* Mg3HgS4 [P-43m, cubic], (110)-plane biaxial strain: +3%: vdW-DF-cx calculated E_g^dir 1.782 eV
* HgCd3S2Te2 [P3m1, trigonal]: SG4 calculated band gap 0.00 eV
* ZrRuNiZn [F-43m, cubic]: MACE-MPA-0 (machine-learned potential) formation enthalpy -0.35 eV/atom
* PdPtNi2Te8 [C2/m, monoclinic]: PET-OMat-S (machine-learned potential) (remark: doubtful: it includes the strain energy of another functional's geometry) formation energy referenced to the P2/m phases of PtNiTe4 and PdNiTe4 1.402 meV atom⁻¹
* Rb2AuH5 [I4mm, tetragonal]: HSE06 hybrid DFT calculated E_g^dir 2.584 eV
* VMo3N4 [P-6m2, hexagonal]: r2SCAN meta-GGA formation enthalpy -0.71 eV/atom
* hexagonal MoP, (11-20)-plane biaxial strain: +1.5%: PBEsol+DMFT maximum dynamically screened moment of a d shell in the paramagnetic state 0.040 Bohr magnetons, largest instantaneous d-shell magnetic moment 1.721 Bohr magnetons, quasiparticle mass renormalisation 1.093
* scheelite-type YVO4: SCAN (remark: doubtful: it includes the strain energy of another functional's geometry) formation enthalpy -3.36 eV/atom
* W2Nb2S4TeSe3 [Pm, monoclinic]: r2SCAN+rVV10 volume 20.8 Å³ per atom
* InGa2Te2Se [Cm, monoclinic], (001) biaxial strain, ε_∥ = +3%, ε_⊥ = 0: HISS+SOC calculated band gap 1.68 eV
* SrCa2Zn2 [Cmmm, orthorhombic]: r2SCAN meta-GGA mean density of states in a window of roughly ±0.2 eV centred on E_F 0.850 states/eV per atom
* YScSb [P4/nmm]: HSE06 hybrid DFT volume 25.5 Å³ per atom
* Sn3Zn2SeSTe3 [Cm, monoclinic], using the Pb3Zn2SeSTe3 cell parameters: HSE06 hybrid DFT nearest-neighbor distance averaged over all atoms 2.638 angstrom, first-shell ⟨d⟩ at the Sn site 3.075 angstrom
* In4NAs3 [Cm, monoclinic]: r2SCAN meta-GGA a-axis lattice constant 13.67 angstrom, lattice parameter b 4.116 angstrom, lattice parameter c 7.149 angstrom, calculated density 5.864 g/cm3, nearest-neighbor distance averaged over all atoms 2.406 angstrom, ∠(a, c) of the conventional cell 100.6 deg
* AgAlSeTe [I2_12_12_1, orthorhombic]: GGA-PBEsol conduction-band effective mass 0.11 m_0
* LiIn2SbTe2 [I-4m2, tetragonal]: HSE06 hybrid DFT volume 33.8 Å³ per atom
* Na2TlPSe4 [I-42m, tetragonal], at a pressure of 2 GPa: r2SCAN+SOC calculated E_g^dir 2.143 eV
* Mg3Zn3GeS8 [C2/m, monoclinic]: AM05 (remark: doubtful: it includes the strain energy of another functional's geometry) formation enthalpy -0.77 eV/atom
* Li2MgZnN2 [R3m], +1.5% shear strain between [11-20] and [1-100]: GGA-PBEsol elastic strain energy 0.603 meV atom⁻¹, shear stress τ 1.306 GPa
* BeCd2STe2 [I-4m2]: rSCAN hole effective mass (harmonic mean over directions) 0.293 m_0
* chalcopyrite AgGaS2 [I-42d, tetragonal]: r2SCAN+D4 (remark: without LO-TO splitting) highest Γ-point phonon frequency 366 1/cm; vs lab value: highest zone-centre phonon 368 cm⁻¹ (a transverse E mode)
* VPd5 [Cmmm, orthorhombic]: WC mean density of states in a window of roughly ±0.2 eV centred on E_F 1.055 states/eV per atom, spin polarization P close to the Fermi level 34.98 %, maximum spin magnetic moment on a single atom 0.755 Bohr magnetons
* In5P3As2 [Imm2, orthorhombic]: GFN1-xTB (tight binding) volume 27.1 Å³ per atom
* Fe3CoPt2 [P4/mmm, tetragonal]: HISS (remark: doubtful: it relaxed to a cell whose proportions differ from the given one's by over 8%) calculated band gap 0.00 eV